Task: estimate the r²SCAN result for the V_{N}^{0} defect (site 1 of 4) in monoclinic GaN6Sc4Y (space group P2/m) (pure-element reservoirs, 24-atom supercell).
Answer: formation energy 3.07 eV

When undoped As2MgSi (I-42d) is measured, the band gap is 1.83 eV.
Q: What does HSE give for the Se_{Si} defect in chalcopyrite As2MgSi (space group I-42d) (1 of 8 replaced)?
A: The theoretical widest gap near the Fermi level is 0.684 eV and the theoretical gap between filled and empty levels is 0.684 eV.

Q: What does PBEsol+SOC give for a sheet of CaMnCl4 (space group P2/m) (2 layers)?
A: The largest spin moment on one atom is 4.443 μB and the largest orbital moment on one atom, in size is 0.002 μB.

Q: What does HSE give for a tetragonal Cu5ScY4(1 1 0) slab (space group P4/mmm) (thickness t = 7.2 Å) (remark: doubtful)?
A: The density of states within about 0.2 eV of the Fermi level is 0.615 states/eV per atom.